Calculated properties

compound  space group  system  functional  remark  result  expt.
Nb4B2SnTe  P-6m2  -  DFT-PBEsol  -  density of states within about 0.2 eV of the Fermi level 0.420 states/eV per atom; shear modulus (Hill average) 91.58 GPa; Young's modulus (Hill average) 231.0 GPa; elastic constant C11 250.8 GPa; elastic constant C12 76.64 GPa; elastic constant C13 138.2 GPa  -
BiSb₃S₄Br₄  P1, triclinic  -  HSE06+D3(BJ)  -  bulk modulus 26 GPa  -
Li₂CdSnBr₆  R3, rhombohedral  -1.5% (101̄0) biaxial strain  DFT-HSE06  without LO-TO splitting  top optical phonon 230 cm⁻¹  -
InPS₂Se₂  P1, triclinic  -  DFT-r2SCAN  -  volume 26.9 Å³ per atom  -
La₃SnO  Pm3̄m, cubic  -  DFT-r2SCAN  -  energy of formation -1.71 eV per atom  -
gamma-InSe  R3m, rhombohedral  at 1.5 gigapascals  evGW0@r2SCAN  -  computed band gap 1.36 eV  InSe (R3m) at ambient pressure: band gap 1.26 eV (300 K, Photoluminescence)
Rh₃Sn  P6₃/mmc, hexagonal  -  rev-vdW-DF2  doubtful: it includes the strain energy of another functional's geometry  energy of formation -0.09 eV per atom  -
MoTiSiGe₃  C2, monoclinic  -  DFT-PBEsol  -  longitudinal speed of sound in a polycrystal 6.253 km/s; transverse speed of sound in a polycrystal 3.658 km/s; elastic Debye temperature 492.3 K  -
TaB₄  P6₃/mmc, hexagonal  -  TM  -  volume 8.6 Å³ per atom  -
SnGe4  R3m  at 6 GPa  SOGGA  -  volume 22.9 Å³ per atom  -
Si₂N₂O  Cmc2₁, orthorhombic  -1% strain applied along the [001] axis  DFT-r2SCAN  -  computed smallest direct gap 5.702 eV  -
V₂Al₃  C2/m, monoclinic  -2% strain applied along the [001] axis  DFT-r2SCAN  -  lowest optical phonon at the zone centre (negative if imaginary) 206.5 cm⁻¹  -